DFT results

[optB88-vdW] BN (space group F-43m): C33 = 782 GPa, C44 = 442 GPa, C66 = 442 GPa [experiment: C44 = 480 GPa (cubic)]
[BEEF-vdW] rock-salt CsF (space group Fm-3m, cubic): E_f = -2.79 eV/atom [experiment: formation enthalpy = -553.5 kJ/mol (cubic, 298 K)]
[PBE] full-Heusler Co2TiSi: spin magnetic moment of Co = 1.02 μ_B, spin magnetic moment of Ti = 0.00 μ_B
[vdW-DF3-opt2] B20 MnSi (space group P213): a = 4.499 Å [experiment: a = 4.559 Å (B20, polycrystal, XRD Rietveld refinement)]
[r2SCAN0] tetragonal AgGaS2 (remark: of the electrons alone, at long wavelengths): refr. index = 2.31, birefringence δ = 0.0537 [experiment: refractive index = 2.4 (chalcopyrite, mid-infrared), size of the birefringence = 0.054 (at 10600 nm)]
[optB88-vdW] YbAs (space group Fm-3m): a = 5.788 Å [experiment: a = 5.698 Å (NaCl type)]
[LAK] perovskite KCoF3: spin magnetic moment of Co = 2.62 μ_B [experiment: ordered moment = 3.33 μB (powder, for Co, neutron diffraction)]
[revPBE+D3] rock-salt LiCl (space group Fm-3m, cubic): TO phonon wavenumber at the Brillouin zone centre = 232 cm^-1 [experiment: zone-centre TO phonon = 191 cm⁻¹ (infrared reflectivity oscillator fit)]
[HSE06+D3] orthorhombic YFeO3 (space group Pnma, orthorhombic): E_f = -2.84 eV/atom
[LC-ωPBE] K1 S8 Sb5 (space group Pc, monoclinic), after r2SCAN+rVV10 structural relaxation: calculated Eg^dir = 6.55 eV [experiment: optical gap = 1.82 eV (crystalline)]
[r2SCAN+rVV10] cubic Laves phase LuAl2: a = 7.685 Å [experiment: a = 7.744 Å (powder XRD)]
[RPBE] alpha-GeTe: calculated Eg^dir = 0.89 eV
[B3LYP] inverse spinel CoGa2O4 (space group Imma, orthorhombic): calculated energy band gap = 2.73 eV [experiment: CoGa2O4 (spinel, Fd-3m): band gap = 3.55 eV]
[HSE06] S1 Si1 Zr1 (space group P4/nmm, tetragonal) (remark: the same as without the splitting, since it is a metal in HSE06): frequency of the highest optical mode at Γ with LO–TO splitting = 345 cm^-1
[HSE06+D3] 2H-SnS2 (space group P-3m1, trigonal): static k value = 13.3 [experiment: static permittivity = 17.8 (in the basal plane, infrared reflectivity)]
[HSE06+D3] Cr2GeC MAX phase: E_f = 0.00 eV/atom